- Ba$_{2}$TiO$_{3}$(TeO$_{3}$) (space group R3m): r2SCANh theoretical E$_{g}$^dir 3.79 eV, mass per unit volume 6.01 g cm⁻³, energy above the convex hull of competing phases 110 meV per atom
- calcium silver bromide CaAgBr$_{3}$ (space group R-3): HSE06 theoretical E$_{g}$^dir 4.39 eV
- sodium beryllium phosphide NaBeP (space group P6$_{3}$/mmc): HSE06 theoretical E$_{g}$^dir 2.47 eV, mass per unit volume 2.04 g cm⁻³
- TaOI2 (space group C2/m): r2SCAN+D4 theoretical E$_{g}$^dir 1.26 eV
- cesium scandium selenide CsScSe$_{2}$ (space group P6$_{3}$/mmc): HSE06 theoretical E$_{g}$^dir 2.99 eV
- BiTeI (space group P3m1): HSE06 theoretical E$_{g}$^dir 1.76 eV [measured: BiTeI (P-3m1): band gap = 0.38 eV]
- LaVTeO$_{6}$ (space group P-42$_{1}$m): HSE06 theoretical E$_{g}$^dir 4.16 eV
- barium silver antimonide BaAgSb (space group P6$_{3}$/mmc): HSE06 theoretical E$_{g}$^dir 1.01 eV, mass per unit volume 6.36 g cm⁻³, energy above the convex hull of competing phases -142 meV per atom
- rubidium gold fluoride RbAuF$_{6}$ (space group R-3): HSE06 theoretical E$_{g}$^dir 4.50 eV
- ilmenite NaBiO3 (space group R-3): HSE06 theoretical E$_{g}$^dir 2.78 eV, bandgap calculated with spin–orbit coupling (SOC) 2.71 eV [measured: optical gap = 2.6 eV (at an unstated temperature)]
- thallium aluminum oxide TlAlO$_{2}$ (space group R32): HSE06 theoretical E$_{g}$^dir 3.77 eV
- europium actinium oxide EuAcO$_{3}$ (space group Pnma): r2SCAN theoretical E$_{g}$^dir 0.40 eV
- ZnNH (space group Cc): r2SCAN theoretical E$_{g}$^dir 1.14 eV
- LiMnP$_{2}$O$_{7}$ (space group C2): r2SCAN+U theoretical E$_{g}$^dir 1.56 eV
- calcium hafnium tantalum oxide Ca$_{2}$Hf$_{3}$Ta$_{2}$O$_{13}$ (space group P1): HSE06 theoretical E$_{g}$^dir 5.33 eV
- Na$_{2}$La$_{3}$O(BO$_{3}$)$_{3}$ (space group Cm): HSE06 theoretical E$_{g}$^dir 5.12 eV